Calculations on chalcopyrite MgSiP2 (space group I-42d) (+1% uniaxial strain along [100], other dimensions held) with PBEsol yield an onset of the high-absorption region (α ≥ 10/μm) of 2.619 eV, a reflectance R at λ = 589 nm of 32.93 %, an index of refraction at 589 nm of 3.692, an extinction coefficient at 589 nm of 0.045, an index of refraction at 193 nm of 1.441 and an extinction coefficient at 193 nm of 2.585.

With PET-OMat-S (machine-learned potential), we obtain for PdAu2CuIn2 (space group P3m1, trigonal) an elastic stiffness coefficient c11 of 136.2 GPa, an elastic stiffness coefficient c12 of 99.92 GPa, an elastic stiffness coefficient c13 of 69.23 GPa, an elastic stiffness coefficient c33 of 140.9 GPa and an elastic stiffness coefficient c44 of 5.76 GPa.

With TASK, we obtain for SrCaPd2O6 (space group Amm2, orthorhombic) a calculated Eg of 0.96 eV.

With r2SCAN, we obtain for silver antimony sulfide (space group Pnma, orthorhombic) (biaxially strained by +1% in the (010) plane, cell otherwise fixed) a calculated smallest direct gap of 1.446 eV. In experiments on unstrained AgSbS2 (miargyrite, monoclinic, Cc), the band gap is 1.72 eV (powder, diffuse reflectance spectroscopy).

With HSE06, we obtain for Ag4SiGeS6 (space group P1, triclinic) a calculated smallest direct gap of 2.021 eV.

With TASK, we obtain for tetragonal bismuth ferrite (uniaxial strain ∥ [100]: +3%) a net spin moment of 0.00 μB/atom. Experimentally, BiFeO3 (perovskite) has a saturation moment per atom of 0.01 μB (in a saturating field, 5 K, weak ferromagnetism of canted antiferromagnet, epitaxial film, SQUID magnetometry).

With r2SCAN+rVV10, we obtain for C12H14MnN4O14 (space group P-1, triclinic) an a-axis lattice constant of 7.223 Å, a b-axis length of 7.700 Å, a lattice parameter c of 8.368 Å, a mass density of 1.980 g/cc, an average distance from each atom to its closest neighbor of 1.163 Å and a shortest center-to-vertex distance in the Mn coordination polyhedron of 2.026 Å.

Calculations on AgCu2AlTe4 (space group I-42m, tetragonal) with PBEsol yield an elastic stiffness coefficient c33 of 66.75 GPa, an elastic stiffness coefficient c44 of 12.98 GPa and a VRH Poisson's ratio of 0.427.